SrCo2Al9 (No. 191)
functional: PBEsol
atomic volume: 17.2 Å³ per atom

Sr2PtSe (P4/mmm)
functional: PBEsol
lowest zone-center optical phonon frequency (negative if imaginary): 42.00 1/cm

AlB2-type VB2 (No. 191), uniaxially strained by +1.5% along [0001]
functional: N12
atomic volume: 7.8 Å³ per atom
expt.: unstrained VB2 (P6/mmm): volume = 7.93 Å³/atom (295 K, diffraction)

MgLaNiSi2 (No. 119)
functional: PBEsol
resistivity ρ at 300 K: 17.0 μΩ cm

Zr2Ti2PbP (No. 107)
functional: PBEsol
atomic volume: 18.4 Å³ per atom

Er2BiTe (No. 166)
functional: r2SCAN
total magnetic moment per atom: 1.33 μB per atom

Sc3In3Ga2N8 (P2/m), +2.4% biaxial strain in the (010) plane, other dimensions held
functional: PET-OMat-S+D3(BJ) (machine-learned potential)
strain energy: 16.63 meV per atom
avg. in-plane stress (+ = tension): 9.229 GPa

Pb3Sn3Se2Te4 (C2/m), -3% biaxial strain in the (010) plane
functional: SevenNet-0 (machine-learned potential)
atomic volume: 31.2 Å³ per atom

Sr2RhGa (No. 160)
functional: WC+SOC
electronic density of states near the Fermi level (within about 0.2 eV): 0.727 states/eV per atom

Si3GeTe4I4 (P1)
functional: evGW0@r2SCAN
calculated VBM–CBM gap: 2.00 eV

TaW3 (No. 10)
functional: MACE-MPA-0 (machine-learned potential)
G_VRH: 128.5 GPa
VRH-averaged elastic modulus E: 342.0 GPa
Poisson's ratio (Voigt–Reuss–Hill average): 0.331
vL (polycrystal): 5.255 km s⁻¹
transverse elastic wave velocity in the polycrystal: 2.644 km s⁻¹
θD from elastic constants: 346.5 K

Ba2GaVO6 (No. 225)
functional: evGW@r2SCAN
calculated Eg^dir: 3.717 eV

HfPt6Si4 (No. 187)
functional: HSE06
lowest zone-center optical phonon frequency (negative if imaginary): 23.61 1/cm

LuCuSnS3 (No. 11)
functional: SevenNet-l3i5 (machine-learned potential)
atomic volume: 21.2 Å³ per atom

ZnVGe (No. 129)
functional: HSE06
calculated VBM–CBM gap: 0.00 eV

NiGe (No. 129)
functional: LDA
electronic density of states near the Fermi level (within about 0.2 eV): 0.326 states/eV per atom
Fermi velocity averaged over the Fermi surface: 5.907 10⁵ m/s

ZrVO4 (Pc)
functional: LDA
calculated VBM–CBM gap: 0.00 eV

B6P (No. 166), at 10 gigapascals
functional: LDA
direction-averaged hole mass mh (harmonic mean): 0.764 m0

LuY2Cu (P4/mmm)
functional: PBEsol
electronic density of states near the Fermi level (within about 0.2 eV): 1.386 states/eV per atom
Fermi velocity averaged over the Fermi surface: 2.628 10⁵ m/s
G_VRH: 27.08 GPa
VRH-averaged elastic modulus E: 69.51 GPa
C11: 95.16 GPa
C12: 30.89 GPa

GeSnS3Te (P3m1), -1.5% biaxial strain in the (0001) plane, other dimensions held
functional: r2SCAN+D3(BJ)
electronic density of states near the Fermi level (within about 0.2 eV): 0.303 states/eV per atom
strain energy: 5.024 meV per atom
avg. in-plane stress (+ = tension): -2.421 GPa

defect chalcopyrite MgGa2Se4
functional: PBEsol
one-third of the trace of the high-frequency dielectric tensor: 6.852
zero-frequency electronic refractive index (directional average): 2.618

Ge3Si2C (Imm2)
functional: PBEsol
electronic density of states near the Fermi level (within about 0.4 eV): 0.072 states/eV per atom

KAsF4 (No. 5)
functional: PBEsol
remark: without LO-TO splitting
highest phonon wavenumber at q = 0 (without LO–TO splitting): 588 1/cm

MgSiO3 (No. 72), [001], [010] shear strain component = +2.25%
functional: HSE06
calculated Eg^dir: 6.521 eV
strain energy: 1.159 meV per atom
τ_shear: 1.181 GPa
expt.: unstrained MgSiO3 (enstatite, Pbca): band gap = 8.8 eV (300 K, normal-incidence specular reflectance)

CaGeO (No. 129)
functional: r2SCAN
formation energy: -1.77 eV atom⁻¹

Tl2PbI2Cl2 (No. 8)
functional: SevenNet-0 (machine-learned potential)
θD from elastic constants: 64.76 K

SrZn2F6 (No. 162), uniaxially strained by +1% along [1-100]
functional: r2SCAN
strain energy: 0.259 meV per atom
uniaxial stress σ (positive in tension): 0.590 GPa

HfNi2Si2 (I4/mmm)
functional: HSE06
remark: without LO-TO splitting
highest phonon wavenumber at q = 0 (without LO–TO splitting): 501 1/cm

PtPO2F6 (No. 65)
functional: r2SCAN+D3(BJ)
electronic density of states near the Fermi level (within about 0.2 eV): 0.383 states/eV per atom
spin polarization near the Fermi level: -96.85 %
largest local magnetic moment (spin contribution): 0.393 μB

BeHg4Te5 (No. 82)
functional: r2SCANh
calculated VBM–CBM gap: 0.72 eV

rock-salt VC (No. 225), [110], [001] shear strain component = +2.25%
functional: PBEsol
mean NN distance: 2.058 Å
minimum distance from V to its nearest neighbors: 2.058 Å
distance from V to its farthest first-shell neighbor: 2.058 Å

In2GaAlP4 (P3m1)
functional: r2SCAN
lowest zone-center optical phonon frequency (negative if imaginary): 49.12 1/cm